formula & symmetry & experimental value & method & remark & result \\
\hline
ScNi & Pm$\bar{3}$m & a = 3.171 Å (polycrystal, X-ray diffraction) & vdW-DF3-opt2 & - & lattice parameter a 3.138 Å \\
InSb2Se4Br & C2/m & volume 27.35 Å³/atom (293 K, diffraction) & revPBE & it relaxed far from the starting structure & mean atomic volume 43 Å^3/atom \\